Task: estimate the MACE-MPA-0 (machine-learned potential) result for Ta₃Nb₄VC₄ (space group P3m1).
Answer: enthalpy of formation -0.6 eV atom⁻¹

Q: What does Stillinger-Weber (force field) give for Cd₅ZnSSe₅ (space group Pm)?
A: The mean atomic volume is 26 Å³/atom.

Q: What does PBE+U give for Lu₂Mn₂BiO₇ (space group Cmc2₁)?
A: The maximum site-projected spin moment is 4.280 μ_B.

Task: estimate the SevenNet-0 (machine-learned potential) result for Mg3Cd5O8 (space group Pm).
Answer: Voigt–Reuss–Hill shear modulus 24.61 GPa, modulus of elasticity (Hill average) 68.04 GPa, Poisson's ratio (Voigt–Reuss–Hill average) 0.382, longitudinal sound speed in the polycrystalline material 4.973 km/s, transverse sound velocity v_t of the polycrystalline aggregate 2.171 km/s and θ_D from the mean sound velocity 294.9 K

Q: What does GGA-PBEsol give for ZrS2 (space group Fm-3m)?
A: The Fermi velocity averaged over the Fermi surface is 3.350 10⁵ m/s.

Task: estimate the PBE+D3 result for SnSiC2 (space group P3m1) (P3m1 order with 12% unlike pairs) (remark: doubtful: it includes the strain energy of another functional's geometry).
Answer: enthalpy of formation 0.4 eV atom⁻¹

Task: estimate the PET-OMat-S (machine-learned potential) result for HfZrTi₂O₈ (space group C222) ((001) biaxial strain, ε = +1.5%).
Answer: energy relative to the unstrained structure 3.554 meV atom⁻¹ and mean in-plane stress (negative in compression) 2.850 GPa

Task: estimate the WC result for ZnGeS2 (space group R-3m).
Answer: mean atomic volume 18 Å³/atom

Experiment gives unstrained Si3N4 (P63/m) a volume of 10.39 Å³/atom (150 K, diffraction).
Task: estimate the r2SCAN meta-GGA result for β-Si₃N₄ (space group P6₃/m) ((0001) biaxial strain, ε = -1.6%).
Answer: mean atomic volume 10 Å³/atom

Task: estimate the SevenNet-l3i5 (machine-learned potential) result for LaLuO₃ (space group P3m1).
Answer: mean atomic volume 15 Å³/atom

Task: estimate the HSE06@PBE result for WMoO6 (space group P4/nmm) (-0.5% biaxial strain in the (110) plane).
Answer: calculated bandgap 1.4 eV

Task: estimate the GGA-PBE result for Ga₆As₂PSb₃ (space group P31m).
Answer: enthalpy of formation -0.2 eV atom⁻¹